Calculated properties

| Compound | Symmetry | System | lab value | Theory | Remark | Incompressibility [GPa] |
|---|---|---|---|---|---|---|
| cubic AgKSiF6 | F-43m | - | - | PBE+D3(BJ) | - | 48 |
| tetragonal indium monobismuthide (InBi) | P4/nmm | - | - | PBE | - | 31 |
| anti-Ruddlesden–Popper Bi2Ca4O | - | - | - | PBEsol | - | 49 |
| trigonal GaIn3Se3S | P3m1 | - | - | PBE+D3(BJ) | - | 29 |
| orthorhombic NbRuO4 | Cmmm | - | - | MACE-MPA-0 (machine-learned potential) | - | 203 |
| HfTi2N3 | P-3m1 | - | - | PET-OMat-S (machine-learned potential) | - | 253 |
| orthorhombic GaInCdTe4 | P222 | - | - | MACE-MPA-0 (machine-learned potential) | - | 27 |
| Ca3MnO4 | Pm-3m | - | - | MACE-MPA-0 (machine-learned potential) | - | 112 |
| B2 AuY | - | in the unit cell of YZn | - | PBEsol | - | 107 |
| tetragonal In4GaAs2Bi3 | I-4m2 | - | - | SevenNet-0 (machine-learned potential) | - | 37 |
| GeSi9 | Cm | - | - | Tersoff (force field) | - | 95 |
| monoclinic NbLiSe3 | C2/m | - | - | SevenNet-l3i5 (machine-learned potential) | doubtful: it relaxed to a cell whose proportions differ from the given one's by over 8% | 22 |
| monoclinic Cu3BeO4 | Cm | - | - | MACE-MPA-0 (machine-learned potential) | - | 140 |
| α-PbO2-type stannic oxide | - | - | bulk modulus = 208 GPa (powder, X-ray diffraction in a diamond anvil cell) | PBE | - | 168 |
| orthorhombic NbTa2Si6 | C222 | - | - | MACE-MPA-0 (machine-learned potential) | - | 247 |
| orthorhombic Cu6MoTi | Pmm2 | - | - | PET-OMAD-S (machine-learned potential) | - | 163 |
| monoclinic Al2Ga2NP3 | Pm | - | - | PET-MAD-S 1.6 (machine-learned potential) | - | 99 |
| cubic HfMg4SiO8 | F-43m | - | - | r2SCAN | - | 163 |
| tetragonal NbAl | P4/mmm | in the unit cell of AlMn | - | PET-OMat-S (machine-learned potential) | - | 344 |
| Ag | Fm-3m | - | bulk modulus = 103 GPa (fcc, polycrystal) | rSCAN | - | 106 |
| rhombohedral In5Sb3Bi2 | R3m | - | - | PET-OMat-S (machine-learned potential) | - | 34 |
| hexagonal TaCo6GeSi | P-6 | - | - | MACE-MPA-0 (machine-learned potential) | - | 202 |
| tetragonal GeHf2N4 | I-42d | - | - | PET-MAD-S 1.6 (machine-learned potential) | - | 180 |
| hexagonal TiWSi2 | P-6m2 | - | - | LDA | - | 189 |